Simulation summary

Crystal	Space group	Case	Theory	Remark	V/N [Å3/atom]	experiment
Co21NiPt2	Immm	-	SevenNet-0 (machine-learned potential)	-	11.3	-
Mn7Si	Fm-3m	-	PET-OMat-S (machine-learned potential)	-	11.6	-
SrSi6	P4/mmm	-	PET-OMat-S (machine-learned potential)	doubtful: it relaxed to a cell whose proportions differ from the given one's by over 8%	19.5	-
MnCo2In	Fm-3m	-	OFR2	-	12.8	-
UWN4	P4/mmm	under biaxial strain of +1.5% in the (001) plane	HSE12	-	10.9	-
GaS	R-3m	under biaxial strain of -2% in the (10-10) plane	rev-vdW-DF2	-	21.1	unstrained GaS (P63/mmc): volume = 21.57 Å³/atom (diffraction)
Ge3Cl2Br4	P-3m1	-	rev-vdW-DF2	-	28.2	-
In5AlP4As2	P3m1	-	PBEsol	-	25.4	-
Ni2AgCu5	C2/m	+1% uniaxial strain parallel to [001]	EAM (force field)	-	12.5	-
SrLa4Mg	P4/mmm	-	PBEsol	-	35.1	-
Co6LiZnGa4	I4/mmm	+1% biaxial strain in the (100) plane	PBEsol	-	11.4	-
MnFePtCo	Imm2	-2.4% uniaxial strain along [100]	SevenNet-l3i5 (machine-learned potential)	-	12.0	-
CuC2N3	Cmcm	+1% uniaxial strain along [001]	rev-vdW-DF2	-	13.5	-
Cd3HgSe4	Pm-3m	-	WC	-	22.5	-
LuAl2GaN4	Cmmm	-	SevenNet-l3i5 (machine-learned potential)	-	10.1	-
ScSe3	Cmcm	+2.4% uniaxial strain parallel to [010]	rev-vdW-DF2	-	21.6	-
Cu2HgAl2S5	P1	68% unlike-species pairs, Cm ordering	PBEsol	-	19.3	-
RuCoSi	P4/nmm	under biaxial strain of +3% in the (001) plane	PBEsol	-	12.3	-
GeSn4S2Te3	I4/mmm	-	PBEsol	-	27.1	-
L12 FePt3	Pm-3m	P = 7.5 GPa	r2SCAN	not the ground state	14.3	FePt3 (Pm-3m) at ambient pressure: volume = 14.42 Å³/atom (diffraction)
Mg4InSe5	I4/mmm	-	PBEsol	-	21.3	-
Ba2OTe	P4/nmm	under biaxial strain of -1% in the (001) plane	MACE-MPA-0+D3(BJ) (machine-learned potential)	-	31.5	unstrained Ba2OTe (P4/nmm): volume = 31.49 Å³/atom (200 K, diffraction)
CsSr2BiO5	Immm	-	r2SCAN	-	17.8	-
Pb2GeMgTe4	Cmmm	at 6 GPa	SOGGA	-	26.8	-
AgCo4Ni3	P3m1	under biaxial strain of -0.75% in the (0001) plane	BEEF-vdW	-	11.9	-
C3H20N4O10	Fmm2	-	PET-OMat-S+D3(BJ) (machine-learned potential)	-	8.0	volume = 8.10 Å³/atom (diffraction)
Nb7Ru	Im-3m	+3% uniaxial strain parallel to [001]	PBEsol	-	17.0	-
La2Mo2C3	C2/m	-	WC	-	17.0	-
Heusler ScPt2Al	-	-	r2SCAN	-	16.0	-
Cd2CrAl3O8	R-3m	-	r2SCAN	-	10.7	-
Ba2MnPtN	P4/mmm	P = 4 GPa	MACE-MPA-0 (machine-learned potential)	-	22.8	-
CsSnSb	P6_3mc	-	r2SCAN	-	41.9	-